Computed values

1. Ni8Zn3In3Sn10 (#160): r²SCAN magnetization M 0.00 μB per atom
2. SiO2 (P-1): r2SCAN+rVV10 atomic volume 16.8 Å³ per atom [lab value: SiO2 (P3221): volume = 13.03 Å³/atom (diffraction)]